First-principles data

According to r2SCAN, BaLa$_{3}$Zn$_{2}$ intermetallic (No. 99) (remark: without LO-TO splitting) has a highest-frequency Γ mode without LO–TO splitting of 125 1/cm.

At the rev-vdW-DF2 level, In$_{2}$HfCl$_{2}$Br$_{4}$ (No. 12) shows a hole effective mass m$_{h}$* harmonically averaged over directions of 0.636 m0.

According to LDA, the titanium telluride TiTe$_{2}$ (No. 186) (under biaxial strain of +3% in the (0001) plane) has a V/N of 26 Å³ per atom. When unstrained TiTe2 (P-3m1) is measured, the volume is 26.76 Å³/atom (diffraction).

According to HSE06, the potassium gold bromide K$_{3}$Au$_{2}$Br (No. 123) has a calculated energy gap of 0.5 eV.